DFT results

According to r2SCAN+rVV10, TaV2Te6 (C2/m, monoclinic) has a second-order elastic constant C11 of 46.6 GPa, a second-order elastic constant C12 of 26.0 GPa, a second-order elastic constant C13 of 19.1 GPa, a second-order elastic constant C22 of 87.8 GPa, a second-order elastic constant C23 of 15.0 GPa and a second-order elastic constant C33 of 76.4 GPa.
According to r2SCAN+rVV10, Rb2Cd3SnP4 (Cm, monoclinic) has a Cd 4d projected DOS at the Fermi level (states/eV per Cd atom) of 0.005, a Sn 5s projected DOS at the Fermi level (states/eV per Sn atom) of 0.017, a Sn 5p projected DOS at the Fermi level (states/eV per Sn atom) of 0.011 and a P 3p projected DOS at the Fermi level (states/eV per P atom) of 0.071.
At the GW (G0W0 from r2SCAN) level, orthorhombic-I ZrO2 (Pbca, orthorhombic) shows a calculated smallest direct band-gap energy E_g,dir of 5.52 eV, a quasiparticle weight at the valence band maximum of 0.76, a QP weight at the CBM of 0.81, a calculated band gap with SOC of 5.52 eV and a calculated lowest direct bandgap including spin-orbit interaction of 5.52 eV. In the lab, ZrO2 (monoclinic, P21/c) shows a smallest direct gap of 5.3 eV (electron energy loss spectroscopy). In the lab, ZrO2 (phase not stated) shows a band gap of 5.8 eV.
At the r²SCAN level, Na3Y2PuS6 (C2/m, monoclinic) shows a conduction-band effective mass along b of 5.9 m₀ and an electron m* at 18° relative to the a axis of 27 m₀.